Calculated properties

[r²SCAN+rVV10] NbZrPt2S8 (C2/m): density = 5.750 g/cm3, mean nearest-neighbour (NN) spacing = 2.442 Å, lattice parameter along the a axis = 23.07 Å, cell length b = 3.522 Å, unit cell dimension c = 6.120 Å, cell angle beta (conventional cell) = 105.2 deg
[DFT-PBEsol] tetragonal ordered Hf0.75Ti0.25Fe (P4/mmm): density = 11.79 g/cm3, mean nearest-neighbour (NN) spacing = 2.630 Å, lattice parameter along the a axis = 3.051 Å, unit cell dimension c = 12.20 Å, average of the 8 shortest interatomic distances from the Ti site = 2.580 Å
[DFT-r2SCAN] tetragonal Hf2Zr6ON (P4/mmm), P4/mmm ordered phase, 67% dissimilar pairs: density = 8.276 g/cm3, mean nearest-neighbour (NN) spacing = 2.448 Å
[DFT-PBEsol] hexagonal FeNi7 (P-6m2): density = 9.230 g/cm3, mean nearest-neighbour (NN) spacing = 2.448 Å, lattice parameter along the a axis = 4.918 Å, unit cell dimension c = 4.008 Å, average of the 12 shortest interatomic distances from the Fe site = 2.461 Å
[DFT-PBEsol] tetragonal YCrRh6 (P4/mmm): density = 10.94 g/cm3, mean nearest-neighbour (NN) spacing = 2.628 Å, lattice parameter along the a axis = 3.847 Å, unit cell dimension c = 7.778 Å, average of the 12 shortest interatomic distances from the Rh site = 2.732 Å
[DFT-r2SCAN] Ta5TiSi8 (Amm2): density = 9.271 g/cm3, mean nearest-neighbour (NN) spacing = 2.691 Å, lattice parameter along the a axis = 4.692 Å, cell length b = 4.692 Å, unit cell dimension c = 19.16 Å, average of the 14 shortest interatomic distances from the Ti site = 2.905 Å
[DFT-HSE06] rhombohedral Pb4ZnS5 (R-3m): density = 7.220 g/cm3, mean nearest-neighbour (NN) spacing = 2.869 Å, lattice parameter along the a axis = 4.078 Å, unit cell dimension c = 50.52 Å, average of the 6 shortest interatomic distances from the Zn site = 2.684 Å
[DFT-r2SCAN] orthorhombic HfZrNb6N8 (Fmmm): density = 8.870 g/cm3, mean nearest-neighbour (NN) spacing = 2.201 Å, lattice parameter along the a axis = 6.301 Å, cell length b = 8.881 Å, unit cell dimension c = 12.57 Å, average of the 6 shortest interatomic distances from the Nb site = 2.223 Å
[DFT-HSE06] triclinic MgIn2SeSTe2 (P1), P1 ordered phase, 50% dissimilar pairs: density = 4.625 g/cm3, mean nearest-neighbour (NN) spacing = 2.587 Å, lattice parameter along the a axis = 7.410 Å, cell length b = 7.486 Å, unit cell dimension c = 8.416 Å
[DFT-r2SCAN] IrNi3Ag6Al2 (P3m1): density = 9.979 g/cm3, mean nearest-neighbour (NN) spacing = 2.578 Å, lattice parameter along the a axis = 4.318 Å, unit cell dimension c = 11.02 Å, average distance from the Ag site to the atoms in its nearest-neighbour shell = 2.855 Å
[DFT-HSE06] monoclinic InAl3BAs5 (Cm): density = 4.444 g/cm3, mean nearest-neighbour (NN) spacing = 2.329 Å, lattice parameter along the a axis = 13.01 Å, cell length b = 3.918 Å, unit cell dimension c = 9.694 Å, cell angle beta (conventional cell) = 118.5 deg
[r²SCAN+D3(BJ)] tetragonal BiAsOS2 (P4/nmm): density = 6.410 g/cm3, mean nearest-neighbour (NN) spacing = 2.339 Å, lattice parameter along the a axis = 3.779 Å, unit cell dimension c = 13.21 Å, average distance from the As site to the atoms in its nearest-neighbour shell = 2.204 Å
[DFT-r2SCAN] orthorhombic Li2GeO3 (Cmc21): density = 3.537 g/cm3, mean nearest-neighbour (NN) spacing = 1.803 Å, lattice parameter along the a axis = 9.586 Å, cell length b = 5.442 Å, unit cell dimension c = 4.842 Å, average of the 4 shortest interatomic distances from the Ge site = 1.771 Å [experimental value: density 3.53 g/cm³ (orthorhombic), a = 9.634, b = 5.481, c = 4.843 Å (diffraction, on the paper's own axes)]
[DFT-r2SCAN] hexagonal Zr4C2AsSe (P-6m2): density = 6.827 g/cm3, mean nearest-neighbour (NN) spacing = 2.458 Å, lattice parameter along the a axis = 3.480 Å, unit cell dimension c = 12.59 Å, average of the 3 shortest interatomic distances from the Zr site = 2.357 Å
[DFT-HSE06] tetragonal Ca2ZrO2Se2 (I4/mmm): density = 4.477 g/cm3, mean nearest-neighbour (NN) spacing = 2.484 Å, lattice parameter along the a axis = 4.129 Å, unit cell dimension c = 15.72 Å, average of the 9 shortest interatomic distances from the Ca site = 2.967 Å
[DFT-HSE06] monoclinic ordered Cd0.75Hg0.25Te (Pc): density = 6.156 g/cm3, mean nearest-neighbour (NN) spacing = 2.841 Å, lattice parameter along the a axis = 8.040 Å, cell length b = 9.280 Å, unit cell dimension c = 8.043 Å, cell angle beta (conventional cell) = 109.5 deg
[DFT-r2SCAN] trigonal BaHfSb2O8 (P-3m1): density = 5.342 g/cm3, mean nearest-neighbour (NN) spacing = 1.965 Å, lattice parameter along the a axis = 5.797 Å
[DFT-r2SCAN] Cs2TeI6 (Fm-3m): density = 4.554 g/cm3, mean nearest-neighbour (NN) spacing = 3.235 Å, lattice parameter along the a axis = 11.90 Å, average of the 6 shortest interatomic distances from the Te site = 2.958 Å [experimental value: density 4.83 g/cm³ (K2PtCl6 type, calculated from X-ray cell, X-ray powder diffraction), a = 11.7 Å]
[DFT-PBEsol] ZrTe2 (P-3m1): density = 6.728 g/cm3, mean nearest-neighbour (NN) spacing = 2.881 Å, lattice parameter along the a axis = 3.872 Å, unit cell dimension c = 6.584 Å, average of the 6 shortest interatomic distances from the Zr site = 2.881 Å [experimental value: density 6.38 g/cm³, a = 3.946, c = 6.624 Å (single crystal, single-crystal X-ray diffraction)]
[DFT-r2SCAN] tetragonal Ba4Mg3Cu (P4/mmm): density = 3.673 g/cm3, mean nearest-neighbour (NN) spacing = 3.660 Å, lattice parameter along the a axis = 4.224 Å, unit cell dimension c = 17.38 Å, average of the 8 shortest interatomic distances from the Cu site = 3.520 Å
[DFT-r2SCAN] Sc4AsTe4 (I4/m): density = 5.222 g/cm3, mean nearest-neighbour (NN) spacing = 2.763 Å, lattice parameter along the a axis = 9.066 Å, unit cell dimension c = 5.921 Å, average of the 5 shortest interatomic distances from the Te site = 2.966 Å
[r²SCAN+D3(BJ)] monoclinic BaAsTe2F (C2/m): density = 5.535 g/cm3, mean nearest-neighbour (NN) spacing = 2.614 Å, lattice parameter along the a axis = 6.237 Å, cell length b = 6.006 Å, unit cell dimension c = 15.61 Å, cell angle beta (conventional cell) = 93.47 deg
[DFT-PBEsol] rhombohedral Eu3Bi2 (R-3c): density = 7.073 g/cm3, mean nearest-neighbour (NN) spacing = 3.203 Å, lattice parameter along the a axis = 8.319 Å, unit cell dimension c = 20.54 Å, average of the 4 shortest interatomic distances from the Eu site = 3.249 Å
[DFT-r2SCAN] tetragonal Zn2InSn2 (I4/mmm): density = 6.823 g/cm3, mean nearest-neighbour (NN) spacing = 2.867 Å, lattice parameter along the a axis = 3.746 Å, unit cell dimension c = 16.76 Å, average of the 4 shortest interatomic distances from the Sn site = 2.845 Å
[DFT-PBEsol] cubic Ni4CrSe8 (F-43m) (remark: not the ground state): density = 6.292 g/cm3, mean nearest-neighbour (NN) spacing = 2.326 Å, lattice parameter along the a axis = 9.898 Å, average of the 4 shortest interatomic distances from the Cr site = 2.311 Å
[DFT-PBEsol] monoclinic Fe2Co2Cu5Au3 (Cm): density = 12.33 g/cm3, mean nearest-neighbour (NN) spacing = 2.475 Å, lattice parameter along the a axis = 7.050 Å, cell length b = 7.758 Å, unit cell dimension c = 5.874 Å, cell angle beta (conventional cell) = 107.4 deg
[DFT-PBEsol] CaLa2IrO6 (R-3): density = 7.457 g/cm3, mean nearest-neighbour (NN) spacing = 2.100 Å, lattice parameter along the a axis = 5.902 Å, unit cell dimension c = 13.42 Å, average of the 6 shortest interatomic distances from the Ir site = 2.002 Å
[DFT-r2SCAN] Sr2CdAg4Ga3 (P-4m2): density = 6.831 g/cm3, mean nearest-neighbour (NN) spacing = 2.804 Å, lattice parameter along the a axis = 4.486 Å, unit cell dimension c = 11.22 Å, average of the 4 shortest interatomic distances from the Cd site = 2.768 Å
[r²SCAN+rVV10] monoclinic In2TiS3 (P21/m): density = 4.762 g/cm3, mean nearest-neighbour (NN) spacing = 2.524 Å, lattice parameter along the a axis = 8.514 Å, cell length b = 3.550 Å, unit cell dimension c = 8.764 Å, cell angle beta (conventional cell) = 100.3 deg
[DFT-r2SCAN] monoclinic Fe2Rh3Pt2 (C2/m) (remark: not the ground state): density = 13.75 g/cm3, mean nearest-neighbour (NN) spacing = 2.639 Å, lattice parameter along the a axis = 8.468 Å, cell length b = 3.835 Å, unit cell dimension c = 6.122 Å, cell angle beta (conventional cell) = 99.95 deg
[DFT-r2SCAN] tetragonal Ni3HgAl2 (P4/mmm): density = 9.232 g/cm3, mean nearest-neighbour (NN) spacing = 2.502 Å, lattice parameter along the a axis = 2.898 Å, unit cell dimension c = 9.222 Å, average of the 8 shortest interatomic distances from the Hg site = 2.780 Å
[DFT-r2SCAN] monoclinic Ba2Hg4Si3GeO14 (Pm): density = 6.609 g/cm3, mean nearest-neighbour (NN) spacing = 1.843 Å, lattice parameter along the a axis = 7.108 Å, cell length b = 7.179 Å, unit cell dimension c = 7.971 Å, cell angle beta (conventional cell) = 115.8 deg